DFT results

In the lab, TaP (I41md) shows a bulk modulus of 225 GPa (synchrotron XRD in a diamond anvil cell). With PET-OMAD-S (machine-learned potential), we obtain for tantalum phosphide in P-6m2 an incompressibility of 198 GPa.